LiSbTe2 (space group P-421m), (100) face, slab thickness = 7.3 Å | HSE06 | calculated band gap 1.29 eV
Li5Al4 (space group P-3m1), (11-20) face, slab thickness = 6.7 Å | r2SCAN | calculated band gap 0.00 eV
SnS2 (space group Fd-3m) | PBE0@PBE | calculated band gap 2.75 eV; vs experimental value: SnS2 (berndtite, P-3m1): band gap = 2.1 eV
Au2S3 (space group Fdd2), (010) face, slab thickness = 10.8 Å | HSE06@PBE (remark: doubtful: the step to a band edge, which was taken from another method's bands, may not hold here) | calculated band gap 1.02 eV
ferroelectric orthorhombic ZrO2, (100) face, slab thickness = 10.6 Å | HSE06@PBE | calculated band gap 5.64 eV; vs experimental value: bulk ZrO2 (phase not stated): band gap = 5.8 eV (indirect)
α-SnS (space group Pnma), sheet, 3 layers | HSE06@PBE | calculated band gap 1.55 eV; vs experimental value: SnS (orthorhombic monolayer, Pnma): optical gap = 1.4 eV (monolayer, UV-visible absorption)
In2Al2S5O (space group C2), (100) face, slab thickness = 4.5 Å | PBEsol | calculated band gap 0.72 eV
rock-salt ThN (space group Fm-3m) | HSE06 | calculated band gap 0.00 eV
w-BN, (10-10) face, slab thickness = 4.4 Å | vdW-DF2 | calculated band gap 4.73 eV; vs experimental value: bulk BN (phase not stated): band gap = 6.4 eV (300 K, indirect)
PbFCl-type SrFI | r2SCAN+D4+SOC | calculated band gap 4.59 eV
η-MgZn2 | r2SCAN | calculated band gap 0.00 eV; vs experimental value: band gap = 0 eV (metallic, no gap)
M′-type NdTaO4 | PBEsol | calculated band gap 0.36 eV
CdCl2 (space group R-3m), sheet, 5 layers | HSE06@PBE | calculated band gap 4.91 eV; vs experimental value: bulk CdCl2 (R-3m): band gap = 6.4 eV (single crystal, near-normal-incidence reflectance)
ScGe2SbSe5 (space group P3m1), freestanding sheet, 1 layer thick | HSE06 | calculated band gap 1.03 eV
Si, (111) face, d_slab = 15.7 Å, hydrogen termination | HSEsol | calculated band gap 1.43 eV; vs experimental value: bulk Si (adamantine, Fd-3m): band gap = 1.12 eV (300 K)
C40 CrSi2 (space group P6222), (0001) surface, 6.4 Å film | BLYP (remark: doubtful) | calculated band gap 0.00 eV; vs experimental value: bulk CrSi2 (P6222): band gap = 0.3 eV (300 K)